RuIrGeSi (P4mm) was studied in MACE-MPA-0 (machine-learned potential), where its formation energy equals -0.32 eV atom⁻¹.
Within GGA-PBEsol, rock-salt ScN (Fm3̄m) is found to have a DOS within ~0.2 eV of EF of 0.031 states/eV per atom, a G_VRH of 166.3 GPa, an E_VRH of 396.4 GPa, a second-order elastic constant C11 of 429.3 GPa, a second-order elastic constant C12 of 106.4 GPa and a second-order elastic constant C44 of 169.7 GPa.
Within r2SCAN meta-GGA, rock-salt PbSe (Fm3̄m) is found to have an atomic volume of 29.5 Å³ per atom. As measured, it has a volume of 28.71 Å³/atom (diffraction).
ordered Zn₀.₅Cd₀.₅S (P4̄m2) was studied in AM05, where its atomic volume equals 22.4 Å³ per atom.
Within r2SCAN meta-GGA, CoAs (P63/mmc) is found to have a product of resistivity and electron mean free path in the ab plane of 7.563 10⁻¹⁶ Ω m² and a bulk resistivity × MFP, c direction of 9.809 10⁻¹⁶ Ω m².
Within r2SCAN meta-GGA, intermetallic TiGa₂ (I4/mmm) is found to have a product of resistivity and electron mean free path in the ab plane of 8.554 10⁻¹⁶ Ω m² and a bulk resistivity × MFP, c direction of 14.67 10⁻¹⁶ Ω m².
Ga₂AlBN₄ (P4̄2m) (+0.75% (001) biaxial strain) was studied in PET-OMat-S+D3(BJ) (machine-learned potential), where its atomic volume equals 9.7 Å³ per atom.
Within PET-MAD-S 1.6 (machine-learned potential), intermetallic PdAg₂Sn (Fm3̄m) is found to have an atomic volume of 17.9 Å³ per atom.
the calcium germanide CaGe₂ (R3̄m) (at the lattice parameters of CaSi₂) was studied in GGA-PBEsol, where its average distance from each atom to its closest neighbor equals 2.649 angstrom and its average distance from the Ge site to its 3 nearest neighbors equals 2.470 angstrom.
Within GGA-PBEsol, the niobium titanium nitride NbTiN₂ (P6̄m2) (remark: without LO-TO splitting) is found to have an ω_max(Γ) of 686 cm⁻¹.
Within GGA-PBEsol, intermetallic W₃Re (P4₂/mmc) is found to have a formation energy of 0.13 eV atom⁻¹.
the gallium aluminum nitride Ga₂AlN₃ (I4̄m2) was studied in r2SCAN meta-GGA, where its atomic volume equals 11.1 Å³ per atom.
LaB6 (Pm-3m) was studied in DFT-LDA, where its formation energy equals -0.54 eV atom⁻¹. Measurements on it find a formation enthalpy of -400.4 kJ/mol (298 K, solution calorimetry in Pt).
the mercury gallium oxide HgGaO₂ (P6₃/mmc) was studied in PET-MAD-S 1.6 (machine-learned potential), where its lowest optical-branch frequency at the BZ center (negative for an imaginary mode) equals -135.2 cm⁻¹.
rosiaite-type SrSb₂O₆ was studied in GGA-PBE, where its calculated band gap equals 2.75 eV. As measured, SrSb2O6 (P-31m) has a band gap of 5.0 eV (powder, optical).
zinc-blende ZnSe (F4̄3m) was studied in GGA-PBEsol, where its calculated minimum direct energy gap equals 1.232 eV. When it is measured, the band gap is 2.67 eV (300 K, direct).
rock-salt ZrC (Fm-3m) was studied in GGA-PBEsol, where its bulk modulus K equals 237 GPa. When it is measured, the bulk modulus is 214.2 GPa (NaCl type (B1), 298 K, sample density 6.118 g/cm3).
ordered Rb₀.₂₅Li₀.₇₅I (Pm3̄m) was studied in rev-vdW-DF2, where its formation energy equals -1.43 eV atom⁻¹.
Within GGA-PBEsol, CoAgAl3 (P3m1) (on the lattice of CoCuAl3) is found to have a bulk resistivity × MFP, c direction of 24.61 10⁻¹⁶ Ω m².
Within GGA-PBEsol, Pd (Fm-3m) (at 6 GPa) is found to have a DOS within ~0.2 eV of EF of 2.054 states/eV per atom, a mean magnitude of the group velocity on the Fermi surface of 3.058 10⁵ m/s, a G_VRH of 60.23 GPa, an E_VRH of 166.5 GPa, a second-order elastic constant C11 of 282.0 GPa and a second-order elastic constant C12 of 212.6 GPa. Experimentally, Pd (Fm-3m) at ambient pressure has a shear modulus of 46 GPa and a C11 of 222.13 GPa (single crystal, 293 K, ultrasonic). Experimentally, Pd (cubic, Fm-3m) at ambient pressure has a C12 of 176 GPa (single crystal). Experimentally, Pd (fcc, Fm-3m) at ambient pressure has a Young's modulus of 124 GPa.
the tungsten ruthenium nitride WRuN (P4/nmm) was studied in GGA-PBEsol, where its bulk modulus K equals 359 GPa.
Within GGA-PBEsol, KF (Fm-3m) (at 6 GPa) is found to have a calculated minimum direct energy gap of 6.886 eV. When KF (Fm-3m) at ambient pressure is measured, the band gap is 10.8 eV.
Within PET-OMAD-S+D3(BJ) (machine-learned potential), ordered Ge₀.₅Si₀.₅C (R3m) is found to have a lattice thermal conductivity at 300 K, averaged over x, y and z of 192.9 W/mK, a 300 K lattice thermal conductivity (LTC) transverse to the c axis of 223.5 W/mK, a lattice contribution to the c-axis thermal conductivity at 300 K of 131.9 W/mK and an isotopically pure lattice thermal conductivity κ_pure at 300 K, averaged over x, y and z of 261.9 W/mK.
Within GW (G₀W₀@PBEsol), InAlP2 (P3m1) is found to have a calculated minimum direct energy gap of 2.315 eV. Experimentally, In0.5Al0.5P (zincblende random alloy, F-43m) has a smallest direct gap of 2.6 eV (film, low-temperature optical absorption).